r2SCAN predicts that HfZr4Ge3 in #140 has a formation energy per atom of -0.8 eV/atom. LDA gives La7Hf in #225 a shear elastic modulus of 20 GPa and a Young's modulus of elasticity of 51 GPa. r2SCAN gives PrMg35B72 in P6/mmm a volume of 10 Å³/atom. RPBE against the same mixture relaxed again gives ScInTe2 in #166 (compare: mixture) an E_RPBE(compound) − E_RPBE(competing-phase mixture) of -7 meV atom⁻¹. r2SCAN gives the (001) surface plane of K2CuVSe4 in #70 a γ_surf of 0.1 J m-2. HSE06 gives N2S3O2 in #15 a theoretical direct band gap of 2.30 eV. HSE06 gives ScCrO3 in #161 a maximum local magnetic moment of 2.42 μ_B, a magnetic polarization J of 0.00 T and a lowest energy among non-FM spin configurations, referenced to FM of -6 meV per magnetic atom. As measured, ScCrO3 (Pnma) has an ordered moment of 2.7 μB (for Cr, 1.5 K, neutron powder diffraction). LDA predicts that the (10-10) surface plane of La6Rh5 in #162 has a γ_surf of 1.1 J m-2. r2SCAN predicts that Cs2Sc6Se9 in #162 has a magnetization M of 0.0 μB per atom. r2SCAN predicts that the (023) surface plane of orthorhombic BaNb2O6 in #20 has a γ_surf of 1.0 J m-2. PBEsol gives LaYO2 in #166 a shear elastic modulus of 44 GPa and a Young's modulus of elasticity of 116 GPa. r2SCAN gives Ca4GeSi in #26 a shear elastic modulus of 24 GPa and a Young's modulus of elasticity of 59 GPa. r2SCAN gives the (0001) surface plane of Y4InN3 in #194 a γ_surf of 1.5 J m-2. r2SCAN gives UHf3C4 in #166 a magnetization M of 0.0 μB per atom. r2SCAN+rVV10 predicts that the (001) surface plane of BiZn2O3(OH)3 in #11 has a depth of the valence band maximum below the vacuum level in semilocal DFT of 5.71 eV and an electron affinity (semilocal DFT) of 4.32 eV. r2SCAN+rVV10 predicts that fluorite CdF2 has a volume of 13 Å³/atom. Experiment gives CdF2 (Fm-3m) a volume of 13.03 Å³/atom (diffraction).